DFT results

DFT-PBEsol gives AuCoIn₂Sn₆ (C2) (remark: doubtful) an electronic density of states near the Fermi level (within about 0.2 eV) of 0.456 states/eV per atom.
DFT-PBE gives Ga₂PAs (Pm) (Pm-type order, 56% pairs of dissimilar atoms) a formation energy from the elements of -0.37 eV atom⁻¹.
DFT-PBE predicts that MoSn₂S₂Se₄ (P3̄m1) (remark: doubtful: it includes the strain energy of another functional's geometry) has a formation energy from the elements of -0.32 eV atom⁻¹.
In the lab, unstrained CdS (hexagonal (greenockite)) shows a band gap of 2.42 eV (direct). WC predicts that rock-salt CdS (Fm-3m) (+4.5% biaxial strain in the (001) plane) has a calculated energy gap of 0.00 eV.
DFT-PBE predicts that InGa₃Al₂N₆ (P3m1) (+1.2% (0001) biaxial strain) has a cell volume per atom of 12.3 Å³ per atom.
DFT-PBEsol gives a 2D form of PtS₂ (platinum disulfide) a calculated energy gap of 1.79 eV.
optB88-vdW predicts that Ba₂Bi₂Te₅ (P3̄m1) has a cell volume per atom of 40.6 Å³ per atom.
SevenNet-l3i5 (machine-learned potential) gives Y₂GeSiO₇ (Cm) a cell volume per atom of 14.0 Å³ per atom.
DFT-PBEsol predicts that NaLiGa₂Te₄ (P4̄2c) has a cell volume per atom of 31.3 Å³ per atom.
DFT-r2SCAN predicts that HfGeSi (P2) (at a pressure of 8 GPa) has a cell length a of 5.016 Å, a unit-cell edge length b of 8.547 Å, a c of 5.094 Å, a D_calc of 9.750 g/cm^3 and an average nearest-neighbor distance of 2.628 Å.
DFT-PBE gives a 2D form of MnBi₂Se₂Te₂ a cell length a of 4.237 Å, an average nearest-neighbor distance of 2.889 Å and an out-of-plane distance between the outermost atoms of 10.61 Å.
DFT-PBEsol predicts that TaNbC2 (P-6m2) has a cell volume per atom of 12.9 Å³ per atom.
DFT-PBEsol predicts that Pt2AuAg (Pmm2) has an electronic density of states near the Fermi level (within about 0.2 eV) of 0.468 states/eV per atom and an average electron speed at the Fermi level of 6.934 10⁵ m/s.
DFT-PBEsol gives InGaAs2 (P3m1) (on the lattice of InGaSb2) a lowest q = 0 optical phonon frequency ν_opt (minus sign if imaginary) of 54.26 1/cm.
DFT-r2SCAN gives MnHg (Pm-3m) (on the lattice of MnPd) a magnetic moment per atom of 1.92 μB/atom.
Measurements on BaTiO3 (R3m) find a volume of 12.85 Å³/atom (diffraction). rigid-ion Morse (force field) predicts that rhombohedral barium titanate (remark: doubtful) has a cell volume per atom of 12.8 Å³ per atom.
EAM (force field) predicts that Ag₂Cu₃Al₃ (C2/m) has a cell volume per atom of 15.4 Å³ per atom.
HSE06@PBE gives WMoO₆ (P4/nmm) (at a pressure of 2.5 GPa) a calculated minimum direct band gap of 1.807 eV.
DFT-PBEsol gives RuPdGe (P4/nmm) (+1.5% (001) biaxial strain) a magnetic moment per atom of 0.00 μB/atom.
SevenNet-0 (machine-learned potential) predicts that GdLaAg₄Sn₄ (P4mm) (+2% equibiaxial strain in (110), other strain components zero) has a strain energy of 8.372 meV atom⁻¹ and an avg. in-plane stress (+ = tension) of 2.510 GPa.
DFT-PBE predicts that HfZrSiGeO₈ (I4̄m2) (+1.2% (001) biaxial strain) has a cell length a of 6.795 Å, a c of 6.118 Å, a D_calc of 5.860 g/cm^3, an average nearest-neighbor distance of 1.783 Å, a minimum distance from O to its nearest neighbors of 1.650 Å and a distance from oxygen to the furthest atom in its first coordination sphere of 1.760 Å.
MACE-MPA-0 (machine-learned potential) gives FeCoAl₂As₂ (R3̄m) (+1% (112̄0) biaxial strain) a cell volume per atom of 15.2 Å³ per atom.
DFT-PBEsol predicts that Ti6CN5 (C2/m) has an electronic density of states near the Fermi level (within about 0.4 eV) of 0.365 states/eV per atom.
MACE-MPA-0 (machine-learned potential) gives Hf₄S₇Te (R3m) a formation energy from the elements of -1.47 eV atom⁻¹.